Computed values

Formula, Symmetry, Functional, G0W0/HSE06 lowest spin-allowed direct bandgap [eV], Exchange splitting of the conduction band minimum from G0W0 on top of HSE06 [eV], HSE06+G0W0 band gap [eV], VBM exchange splitting ΔE_ex (G₀W₀/HSE06) [eV], experiment
CaFe3Ti4O12, "Im-3, #204", G₀W₀@HSE06, 1.99, 0.00, 1.97, 0.97, -
FeO, C2/c, G₀W₀@HSE06, 2.39, 0.00, 2.39, 0.00, -
AlVO3, "R-3, #148", G₀W₀@HSE06, 3.49, 0.00, 3.43, 0.00, -
CuVP2S6, P1, G₀W₀@HSE06, 2.24, 0.85, 2.08, 0.28, -
FeTiO3, "P-1, #2", G₀W₀@HSE06, 2.56, 0.00, 2.49, 0.00, -
cubic NiO, -, G₀W₀@HSE06, 5.37, 0.00, 5.00, 0.00, "band gap 4.0 eV (NaCl type, approximate experimental value)"
Mn2V3O8, "C2/m, #12", G₀W₀@HSE06, 2.66, 0.00, 2.58, 0.00, -
Ge2VO6, "C2/c, #15", G₀W₀@HSE06, 3.47, 0.51, 3.43, 1.86, -
NiSiO3, "C2/c, #15", G₀W₀@HSE06, 6.69, 0.00, 6.68, 0.00, -
Ba2NiWO6, "Fm-3m, #225", G₀W₀@HSE06, 5.03, 0.00, 5.01, 0.00, "band gap 3.2 eV (powder, UV-visible diffuse reflectance)"